Simulation summary

RPA@r²SCAN run on SrS2 [Immm] finished: E_form = -1.7 eV per atom
DFT (PBEsol) run on RbLiZnF6 [#149], +1.5% strain along [0001], no Poisson relaxation finished: lowest optical-branch frequency at the BZ center (negative for an imaginary mode) = 63.44 cm⁻¹
r²SCAN+rVV10 run on Mg2CdZnS4 [#38] finished: effective mass of electrons = 0.23 m_e
DFT (PBEsol) run on Sc6Cu4AlIn [#139] finished: polycrystalline transverse sound velocity = 2.906 km s⁻¹, Debye temperature Θ_D from the average sound velocity = 369.7 K
GFN1-xTB (tight binding) run on Ga2O3 [R-3] finished: volume per atom = 11 Å^3/atom [lab value: Ga2O3 (C2/m): volume 10.44 Å³/atom (273 K, diffraction)]
SevenNet-0 (machine-learned potential) run on C40 WSi2 finished: volume per atom = 14 Å^3/atom [lab value: WSi2 (I4/mmm): volume 13.48 Å³/atom (diffraction)]
optB88-vdW run on BaCu [#194] finished: E_form = -0.1 eV per atom
LDA (VWN) run on CoNi3Cu2 [#10] finished: electronic density of states near the Fermi level (within about 0.2 eV) = 1.145 states/eV per atom, DOS spin polarization near E_F = -63.86 %, highest spin magnetic moment among all atomic sites = 1.626 Bohr magnetons
DFT (r2SCAN) run on W2Co3Al [#65], (001)-plane biaxial strain: -1.2% finished: unit cell dimension a = 4.168 angstrom, length of lattice vector b = 12.84 angstrom, c lattice constant = 2.731 angstrom, calculated density = 12.98 g/cm^3, average nearest-neighbour interatomic distance = 2.416 angstrom, shortest Al–neighbor distance in the first coordination shell = 2.317 angstrom
DFT (r2SCAN) run on Cs2LiInF6 [#164], shear strain of +2.25% between the [11-20] and [0001] directions finished: lowest optical-branch frequency at the BZ center (negative for an imaginary mode) = 44.08 cm⁻¹
v2-sregTM run on MnNi3S4 [#215] finished: electronic density of states near the Fermi level (within about 0.2 eV) = 0.534 states/eV per atom
rVV10 run on NaBa4B3N6 [#229] finished: E_form = -1.1 eV per atom
HISS run on B1 AlN finished: computed band gap = 7.2 eV [lab value: AlN (2H, P63mc): band gap 6.2 eV (direct)]
DFT (r2SCAN) run on AlNi3Pt4 [#139] finished: volume per atom = 13 Å^3/atom
DFT (r2SCAN) run on TaAl3 [Pm-3m] finished: electron-phonon interaction constant lambda = 0.633, average distance an electron travels between collisions at 300 K = 5.483 nm
hybrid DFT (HSE06) run on BaSr2NiO4 [#15] finished: volume per atom = 17 Å^3/atom
DFT (PBEsol) run on PdRh2Ga3 [#123] finished: B_0 = 188 GPa
DFT (PBEsol) run on zinc-blende GaSb [F-43m], +1.2% shear strain between [001] and [110] finished: lowest optical-branch frequency at the BZ center (negative for an imaginary mode) = 218.2 cm⁻¹, directionally averaged lattice thermal conductivity κ_L at 300 K = 32.11 W/m·K, orientation-averaged phonon thermal conductivity at 300 K for isotopically pure material = 32.95 W/m·K [lab value: unstrained GaSb (F-43m): thermal conductivity 40 W/(m K) (300 K)]
DFT (r2SCAN) run on In4PSb3 [#160], (0001)-plane biaxial strain: -4.5% finished: unit cell dimension a = 4.320 angstrom, c lattice constant = 45.62 angstrom, calculated density = 5.781 g/cm^3, average nearest-neighbour interatomic distance = 2.679 angstrom, shortest Sb–neighbor distance in the first coordination shell = 2.743 angstrom, longest center-to-vertex distance in the Sb coordination polyhedron = 2.831 angstrom
DFT (LDA) run on GdRbS2 [#166] finished: magnetic moment per atom = 1.8 μB/atom
DFT (r2SCAN) run on SiC [P42/mnm], +0.8% biaxial strain in the (001) plane finished: volume per atom = 11 Å^3/atom [lab value: unstrained SiC (R3m): volume 10.33 Å³/atom (diffraction)]
hybrid DFT (HSE06) run on BeCu2SnSeS3 [#1] (remark: without LO-TO splitting) finished: ω_max(Γ) = 514 cm⁻¹
LDA (VWN) run on HfS3 [#11] finished: computed E_g (direct) = 0.965 eV [lab value: HfS3 (monoclinic ZrSe3-type, P21/m): smallest direct gap 2.3 eV (nanostructure, UV-vis-NIR absorption)]
HSEsol+SOC run on TaWMo2As4 [#38], using the TaWMo2P4 cell parameters finished: electronic density of states near the Fermi level (within about 0.2 eV) = 0.258 states/eV per atom